Zn5Ni3Co2 [P4/mmm, tetragonal]
functional: r2SCAN
remark: the magnetic order is undecided
maximum local magnetic moment: 1.63 μ_B
spontaneous magnetization: 0.00 T
absolute spin polarisation at the Fermi level: 0.0 %
E(lowest non-FM order) − E(FM): -3 meV per magnetic atom

RbSnAs [P63mc]
functional: HSE06
theoretical direct band gap: 0.78 eV

CoNi2Se3 [P63/mcm, hexagonal]
functional: r2SCAN
magnetic moment: 0.1 μB per atom

Ga5CoYb [P4/mmm, tetragonal]
functional: r2SCAN
magnetic moment: 0.0 μB per atom

La2SrON2 [Immm, orthorhombic]
functional: HSE06
theoretical bandgap: 1.6 eV

Li11Fe2N7 [P1]
functional: r2SCAN
volume per atom: 9 Å^3/atom

Zn2RaLi2O4 [C2/m, monoclinic]
functional: PBEsol
theoretical direct band gap: 2.24 eV

HoBi4Sb12 [R-3m]
functional: r2SCAN
volume per atom: 32 Å^3/atom

Al3Pt2RuTh3 [P-62m, hexagonal]
functional: r2SCAN
magnetic moment: 0.0 μB per atom

WVO4 [P21212, orthorhombic]
functional: r2SCAN
maximum local magnetic moment: 1.64 μ_B
spontaneous magnetization: 0.00 T
absolute spin polarisation at the Fermi level: 0.0 %
E(lowest non-FM order) − E(FM): -21 meV per magnetic atom

CrSrHO2 [Pmma, orthorhombic]
functional: r2SCAN
E_form: -2.1 eV per atom

Rb2HgNiF6 [Fm-3m], transition: Néel
functional: r²SCAN+U fit to orders, mean field
molecular-field Néel point (fit to ordered spin states): 24 K

FeCoS4 [P21/c, monoclinic]
functional: r2SCAN
maximum local magnetic moment: 1.10 μ_B
spontaneous magnetization: 0.14 T
absolute spin polarisation at the Fermi level: 100 %
E(lowest non-FM order) − E(FM): 19 meV per magnetic atom

Zn2RuTi3Zr3 [P-62m, hexagonal]
functional: r2SCAN
volume per atom: 18 Å^3/atom

IrOs3Hf4 [I4/mmm, tetragonal]
functional: r2SCAN
E_form: -0.8 eV per atom

Co3Si [Fm-3m, cubic]
functional: r2SCAN
volume per atom: 11 Å^3/atom

Si2B2ON4 [C2, monoclinic]
functional: r2SCAN
magnetic moment: 0.0 μB per atom

TaAcMgRaO6 [P42/mmc, tetragonal]
functional: r2SCAN
magnetic moment: 0.0 μB per atom

Mn3BaO4 [P63mc, hexagonal]
functional: r²SCAN+U
E_form: -2.1 eV per atom

Mn12F23 [Cmmm, orthorhombic]
functional: r²SCAN+U+rVV10
remark: the magnetic order is undecided
magnetic moment: 0.0 μB per atom

PdCl2 [P21/c, monoclinic]
functional: r²SCAN+rVV10
ρ: 4.32 g/cm^3
ΔE vs. competing phases: 23 meV/atom
atomization energy per atom: 3.05 eV per atom
measured: PdCl2 (phase not stated): density = 4.08 g/cm³ (291 K), cohesive energy = 2.83 eV per atom (heats of formation)

RbBaTl4 [P6/mmm]
functional: r2SCAN
magnetic moment: 0.0 μB per atom

Al2BAs3 [Cmc21, orthorhombic]
functional: HSEsol
volume per atom: 19 Å^3/atom

Ni2Y2CaSi4 [Cmcm, orthorhombic]
functional: r2SCAN
volume per atom: 19 Å^3/atom

CoKCl4 [C2/c, monoclinic]
functional: r²SCAN+rVV10
E_form: -1.4 eV per atom

TaCu2KSe4 [Ama2, orthorhombic]
functional: PBE
volume per atom: 27 Å^3/atom
measured: volume = 25.52 Å³/atom (diffraction)

U4Si3 [C2/m]
functional: PBE
volume per atom: 18 Å^3/atom

LuI3 [R-3, rhombohedral]
functional: r²SCAN+D4
ρ: 5.52 g/cm^3
ΔE vs. competing phases: -344 meV/atom
measured: density = 5.68 g/cm³

NiPdSi [Pnma]
functional: r2SCAN
remark: the crystal is unstable
energy released upon reaction with solid S: 0.64 eV per atom

KSi [I-43m, cubic]
functional: r2SCAN
high-frequency dielectric constant ε∞ (r2SCAN): 3.49

VTaH2Se4 [Pm, monoclinic]
functional: HSE06
theoretical direct band gap: 2.14 eV

NbTiSrRbO6 [Pm, monoclinic]
functional: HSE06
E_form: -2.9 eV per atom